formula	symmetry	case	theory	remark	cell volume per atom [Å3/atom]	measured
V₂CuAl	#156	-	PBEsol	-	13.3	-
HfSnO₄	#88	external pressure of 8 GPa	MS2	-	10.7	-
Co₃NiSi₈	#65	-1% [010] uniaxial strain	PBEsol	-	12.5	-
FePtPd₂Ni₄	#25	(010) in-plane biaxial strain of +0.5%	PET-OMat-S (machine-learned potential)	-	12.8	-
ZnIn2Te4	I-4	-	PBE+D3	-	33.7	-
Ge₂Sb₂Se₂Te₃	#8	-	PBEsol	-	27.9	-
ScInC₃N₆	#161	-	MACE-MPA-0 (machine-learned potential)	-	14.2	-
BaIn₂	#129	-3% [110] uniaxial strain	PET-OMAD-S (machine-learned potential)	-	32.6	-
Ru₃Ir₂Co	#12	(100) in-plane biaxial strain of -0.5%	PET-OMat-S (machine-learned potential)	-	13.4	-
CuAu-ordered InGaSb2	P-4m2	-	SCAN	-	31.6	-
Zr₂TiC₃	#164	-	MACE-MPA-0 (machine-learned potential)	-	12.3	-
GaAl₃N₄	#215	(001) in-plane biaxial strain of -2%	r2SCAN	-	10.4	-
Cd₂SeTe	#115	-	PBE+D3(BJ)	-	31.3	-
BiSbN₂Cl₂	#65	external pressure of 4.5 GPa	PBE	-	19.1	-
Cs₂Sn₂Cl₃Br₃	#115	-	PET-OMAD-S (machine-learned potential)	-	35.8	-
Li₃Al₂	#166	(112̄0) in-plane biaxial strain of +2.4%	r2SCAN	-	16.8	-
Mg₄SSeTe₂	#111	(001) in-plane biaxial strain of -0.5%	LDA	-	27.5	-
V2Se8I	I422	-	PBE	-	27.2	-
KBi₄O₆I	#191	-	MACE-MPA-0 (machine-learned potential)	-	28.8	-
Ba₃Ti₂SnO₉	#65	(001) in-plane biaxial strain of -1%	PBE	-	13.4	-
Ti₂TaNi₂Al₁₁	#99	(100) in-plane biaxial strain of +2%	PBE	-	15.5	-
Ti₂W₂CoCu₃	#107	-	EAM (force field)	doubtful: it relaxed to a cell whose proportions differ from the given one's by over 8%	14.4	-
Ag₂Zn	#139	-	PET-OMAD-S (machine-learned potential)	-	15.6	-
rutile MoO₂	#136	-	revPBE	doubtful: the cells may be in different spin or electronic states, so their differences needn't come from the stated change	11.8	volume = 11.02 Å³/atom (diffraction)
In₂Ga₂P₃Sb	#38	-1.6% [100] uniaxial strain	MACE-MPA-0 (machine-learned potential)	-	25.7	-
HfWO₅	#6	(100) in-plane biaxial strain of +1.5%	PBEsol	-	13.9	-
Ca₂Zn₃O₅	#71	external pressure of 8 GPa	rigid-ion Morse (force field)	-	10.9	-
AlB₂N₃	#42	-	LDA	-	10.5	-
Y7AlN8	Cm	-	MACE-MPA-0+D3(BJ) (machine-learned potential)	-	16.1	-
RbVCl3	P63/mmc	+1.5% biaxial strain in the (0001) plane	MACE-MPA-0 (machine-learned potential)	-	27.3	unstrained RbVCl3 (P63/mmc): volume = 25.77 Å³/atom (diffraction)
KNaTa2S6	P4/mmm	at 4 GPa	r²SCAN+D3(BJ)	-	21.3	-
Sr4MoWCr2O12	I4/mmm	-	LDA	not the ground state	11.5	-